First-principles data

Formula	Symmetry	System	Theory	Remark	Result	measured
Tl3AsSe2S	Cm	-	PW91	doubtful: it includes the strain energy of another functional's geometry	formation energy from the elements -0.31 eV per atom	-
rhombohedral NaAlSSe	R3m	-	r²SCAN	doubtful: it includes the strain energy of another functional's geometry	formation energy from the elements -1.26 eV per atom	-
wurtzite GaP	P63mc	(10-10) surface, 16.6 Å film	r²SCAN	-	ionisation energy 5.42 eV	GaP (F-43m): ionisation energy = 6 eV (approximate)
rhombohedral BiSbTe3	R3m	2D form, N = 2 layers	r2SCAN+D4	doubtful	ionisation energy 5.04 eV	-
orthorhombic ordered Ge0.75Si0.25	Pmn21	Ga on the Si site (GaSi), 1-in-8 replacement	PBEsol	-	a 3.951 Å; length of lattice vector b 6.542 Å; unit cell dimension c 6.825 Å; average nearest-neighbor distance at the 4-coordinate dopant site 2.424 Å; ΔV_atom/V_atom 0.382 %	-
trigonal Te	P3221	neutral Cu interstitial, 27-atom cell, from the pure elements	LDA	doubtful: it includes the strain energy of another functional's geometry	formation energy 0.74 eV	-
orthorhombic ordered In0.5Ga0.5P	Pmn21	(100) facet, 8.0-Å-thick slab	PBEsol+D3(BJ)	-	CBM depth below vacuum 3.96 eV	-
TaSiC2	P63mc	Al substituting for Si, 1 in 8	rSCAN	doubtful: it includes the strain energy of another functional's geometry	energy of substitution -0.65 eV	-
monoclinic Cu3In2AlO6	C2/m	-	PBE	doubtful	static dielectric constant κ 9.2	-
Sb3V3N8	R3	C substituting for N (next to 3 V), 1 in 16	PBE0	-	calculated E_LUMO − E_HOMO 1.781 eV; total spin magnetic moment of the cell 1 Bohr magnetons; maximum local spin moment 0.324 Bohr magnetons	-
orthorhombic HfSnO4	Cmmm	(010) facet, 13.8-Å-thick slab	SevenNet-0 (machine-learned potential)	-	surface energy per unit area 1.05 J m⁻²	-
tetragonal SrHfBiSb5	P4/mmm	-	PET-OMat-S (machine-learned potential)	-	elastic constant C11 66.14 GPa; elastic constant C12 53.99 GPa; elastic constant C13 44.22 GPa; elastic constant C33 72.65 GPa; elastic constant C44 9.44 GPa; Γ-point frequency of the computational cell's topmost phonon branch 111.5 cm^-1	-
ferroelectric LiNbO3	R3c	-	PET-OMat-S (machine-learned potential)	-	atomic volume 11.1 A^3/atom	volume = 10.62 Å³/atom (300 K, diffraction)
monoclinic In2Si2O7	C2/m	(110) facet, 5.2-Å-thick slab	PBEsol	-	surface energy per unit area 0.98 J m⁻²	-
tetragonal MgCr2O4	I41/amd	-	PBEsol	-	a 5.927 Å; unit cell dimension c 8.106 Å	a = 5.894, c = 8.315 Å (5.7 K, synchrotron X-ray powder diffraction)
CdTe	-	slab model of the (110) surface, ~9 Å thick	HSE06@PBE	-	calculated energy gap 2.15 eV	-
trigonal ZnNiTe2	P-3m1	-	PBE	-	near-Fermi-level density of states (DOS, window half-width ≈ 0.2 eV) 0.585 states/eV per atom; average vF 6.057 10⁵ m/s	-
monoclinic ordered Hf0.5Zr0.5Cl4	P2	-	optB88-vdW	-	atomic volume 26.3 A^3/atom	-
tetragonal Li2MnF6	P42/mnm	neutral vacant F site (VF) (site 1 of 2), 36-atom supercell	PBEsol+U	doubtful	calculated largest spacing between adjacent energy levels near the Fermi level 1.521 eV	-
monoclinic ScInGaN3	P21/m	(100) facet, 5.6-Å-thick slab	PBE	-	electron work function 5.02 eV	-
rhombohedral CaCdC2O6	R-3	B on the C site (BC), 1-in-8 replacement	PBEsol	-	a 4.986 Å; unit cell dimension c 16.55 Å; average nearest-neighbor distance at the 3-coordinate dopant site 1.370 Å; ΔV_atom/V_atom 0.325 %	-
orthorhombic H2CrO2	Cmc21	2D form, N = 2 layers	LDA+U	not the ground state	CBM depth below vacuum 2.23 eV	-
hexagonal MoSiC2	P63mc	(11-20) facet, 7.8-Å-thick slab	rev-vdW-DF2	-	near-Fermi-level density of states (DOS, window half-width ≈ 0.2 eV) 0.503 states/eV per atom	-
BiSbSeTe2	R3m	-	PET-OMAD-S+D3(BJ) (machine-learned potential)	-	atomic volume 28.9 A^3/atom	-